VCo3Pd2 in C2/m, (312) surface by r²SCAN → work function 4.7 eV
tetragonal B2SeS2 in I-42d, tetragonal, non-spin-polarized by r²SCAN+rVV10 → volume 20 Å³/atom
tetragonal YAuF6 (yttrium gold fluoride) in I4/m, tetragonal by r²SCAN → magnetic moment 0.0 μB/atom
monoclinic GaGeF7 in P21/c, monoclinic, non-spin-polarized by r²SCAN+U+rVV10 → density 4.52 g/cm³
Cu4CdZnAs2 in I4/mmm by a learned potential, on a structure that the potential relaxed and DFT didn't → volume by a learned potential, on a structure that it relaxed and DFT didn't 15.83 Å³ per atom, formation energy by a learned potential, on a structure that it relaxed and DFT didn't 0.207 eV per atom, energy above rivals by a learned potential, on a structure that it relaxed and DFT didn't 297 meV per atom
trigonal ScBe2CN in P3m1, trigonal by r²SCAN → magnetic moment 0.0 μB/atom
SnAs in C2/m, no spin by r²SCAN+rVV10 → formation energy -0.1 eV/atom
triclinic Cu3Nb2O8 (copper niobium oxide) in P-1, triclinic by r²SCAN+U → net moment per magnetic atom with spins free to turn 0.00 μB
tetragonal Lu-V-Zn compound LuV2Zn4 in I4/mmm, tetragonal by r²SCAN → magnetic moment 0.0 μB/atom
C16H8N4Se in P21 by r²SCAN+D4 → volume 10 Å³/atom
cubic In7Si (indium silicide) in Fm-3m, cubic by r²SCAN → density 6.95 g/cm³, cohesive energy 2.51 eV/atom, states at Fermi level 0.45 per eV per atom
monoclinic Mn2Au2Te (manganese gold telluride) in C2/m, monoclinic by r²SCAN+rVV10 → volume 22 Å³/atom
monoclinic Cu2NiF8 (copper nickel fluoride) in P2/c, monoclinic by r²SCAN+U → largest atomic moment 1.64 μB, magnetisation 0.00 T, lead of parallel spins over the best other order -134 meV per magnetic atom
tetragonal Zr-V-Zn compound ZrVZn in P-4m2, tetragonal by r²SCAN → volume 17 Å³/atom
orthorhombic SbTe3 in Cmcm, orthorhombic by r²SCAN+rVV10 → formation energy 0.1 eV/atom
Mn3AsPo2 in P63/mmc by r²SCAN → density 7.74 g/cm³, cohesive energy 3.07 eV/atom, states at Fermi level 0.364 per eV per atom
cubic Ga4As3P in P-43m, cubic by HSE → computed least direct gap 1.67 eV [measured: Ga4As3P (alloy, F-43m): band gap 1.72 eV (film, photoluminescence)]
monoclinic AuTaSe (gold tantalum selenide) in Cc, monoclinic by r²SCAN+rVV10 (remark: the magnetic order is undecided) → magnetic moment 0.1 μB/atom
Ni(SH)Br in Pmn21 by r²SCAN+rVV10 → formation energy -0.5 eV/atom
rutile MgF2(100) surface by r²SCAN → surface energy 0.9 J/m2
monoclinic Co3MnF12 (cobalt manganese fluoride) in C2/c, monoclinic by HSE → density 3.70 g/cm³
monoclinic BaMgWO5 (barium magnesium tungsten oxide) in P21/c, monoclinic by r²SCAN → magnetic moment 0.0 μB/atom
triclinic AuBO2 in P1, triclinic by r²SCAN → density 9.36 g/cm³, energy above competing phases 53 meV/atom, cohesive energy 5.39 eV/atom, states at Fermi level 0.12 per eV per atom
cubic Ca-Fe-Sn compound Ca3Fe4Sn13 in Pm-3n, cubic by LDA → volume 21 Å³/atom
triclinic Sr3LaScN4 (strontium lanthanum scandium nitride) in P-1, triclinic by r²SCAN → volume 19 Å³/atom
orthorhombic RbNaCoMnSe3 in Pccn, orthorhombic by r²SCAN → density 4.20 g/cm³, energy above competing phases 9 meV/atom, cohesive energy 3.47 eV/atom
tetragonal Ba4Mn2Ti2O11 (barium manganese titanium oxide) in P42/mmc, tetragonal by r²SCAN → density 6.11 g/cm³, energy above competing phases 52 meV/atom, cohesive energy 5.88 eV/atom
cubic La-Fe-Sn compound La12Fe6Sn in Im-3, cubic by GGA-PBEsol → volume 26 Å³/atom
triclinic FeSi2P6 in P1, triclinic, non-spin-polarized by r²SCAN+rVV10 → density 3.50 g/cm³, cohesive energy 4.14 eV/atom
tetragonal Fe-Ni-Ga compound Fe2NiGa4 in I4/mmm, tetragonal by r²SCAN → formation energy -0.2 eV/atom
triclinic Fe4Mo2O9 (iron molybdenum oxide) in P-1, triclinic by r²SCAN+U → volume 11 Å³/atom
orthorhombic Li3In2Se4F in Cmc21, orthorhombic by r²SCAN → density 4.22 g/cm³, energy above competing phases 30 meV/atom, cohesive energy 3.50 eV/atom